Calculated properties

| Crystal | Symmetry | Case | Functional | Remark | Calculated band gap [eV] | expt. |
|---|---|---|---|---|---|---|
| PtSeTe | P3m1 | - | PBE+D3(BJ) | - | 0.00 | - |
| GeHf2O8Zr | P2/m | -1.5% equibiaxial strain in (001) | HSE06@PBE | - | 4.49 | - |
| Al2LaLuO6 | P4/mmm | external pressure of 1.5 GPa | HSE06@PBE | - | 4.91 | - |
| CPb | R-3m | - | DFT-PBEsol | - | 0.00 | - |
| Al2SeTe | R3m | - | mBJ | - | 1.54 | - |
| AlGaInSb3 | Imm2 | - | HSE06@PBE | - | 0.84 | - |
| GaAlN2 | P3m1 | +2% biaxial strain in the (0001) plane | DFT-PBE | - | 2.68 | - |
| SnF2Br2 | Cmmm | on the lattice of TiF2Br2 | DFT-HSE06 | - | 2.41 | - |
| CoMnNi | P3m1 | with the lattice vectors of CoPtNi | DFT-PBEsol | - | 0.00 | - |
| NbO6ScSr2 | I4/m | +3% axial strain in the [100] direction | rVV10 | - | 2.93 | - |
| Al4CdO8Zn | F-43m | - | PBE+D3(BJ) | - | 3.10 | - |
| wurtzite CGe | - | external pressure of 1.5 GPa | HSE06@PBE | - | 3.25 | - |
| Mg5S5SeZn | P2 | - | DFT (LDA) | - | 2.68 | - |
| GeBi2Te4 | - | sheet | GLLB-SC | - | 0.84 | - |
| InN2Sc | P3m1 | external pressure of 9 GPa | DFT-PBEsol | - | 0.48 | - |
| Cu2In2S3Se | C2 | - | DFT-HSE06 | - | 0.72 | CuInS1.5Se0.5 (alloy, I-42d): band gap 1.3 eV (film, spray pyrolysis) |
| Al2LaO6Y | R32 | ε = -3% along [0001], all other strain components zero | DFT-PBE | - | 4.49 | - |
| Fe3GeZr2 | P6_3/mmc | - | DFT-r2SCAN | - | 0.00 | - |
| In4Se3S | P3m1 | +1% uniaxial strain along [1-100], other dimensions held | HSE06@PBE | - | 0.94 | - |
| H2O6TeZr | R-3 | - | HSE06@PBE | - | 4.62 | - |
| HgS | P6_3mc | (0001) plane strained biaxially by +2.25%, remaining dimensions unchanged | WC | - | 0.00 | unstrained HgS (red HgS, P3121): band gap 2.1 eV |
| MoN2Nb | P-3m1 | - | DFT-PBEsol | - | 0.00 | - |
| N2OSi2 | Cmc2_1 | +2% axial strain in the [100] direction | PBE0@PBE | - | 7.16 | - |
| elpasolite Cl6Cs2LiY | - | -0.5% equibiaxial strain in (110) | HSE06@PBE | - | 6.54 | unstrained Cl6Cs2LiY (Fm-3m): band gap 7.5 eV (estimate from optical spectroscopy) |
| CaP2Ru2 | I4/mmm | - | revPBE | - | 0.00 | - |
| SiSn | Pmma | (001) plane strained biaxially by +1.5%, remaining dimensions unchanged | DFT-PBE | - | 0.00 | - |
| GeSn2Te3 | P-3m1 | - | AM05 | doubtful: the gap is so narrow that the bands may be crossed or inverted | 0.08 | - |
| Ba3SrO4 | Pm-3m | - | DFT-PBE | - | 2.21 | - |
| AlIn3N4 | Pm | - | DFT-HSE06 | - | 1.32 | - |
| Nb3Sn | Pm-3m | external pressure of 1.5 GPa | DFT-PBE | - | 0.00 | Nb3Sn (A15, Pm-3n) at ambient pressure: band gap 0 eV (a metal, no gap) |
| C2SiV | P3m1 | with the lattice vectors of MoSiC2 | PW91 | - | 0.00 | - |
| GaN | - | (0001) plane strained biaxially by +2%, remaining dimensions unchanged | GW (G0W0@PBEsol) | - | 2.77 | unstrained GaN (P63mc): band gap 3.44 eV (direct) |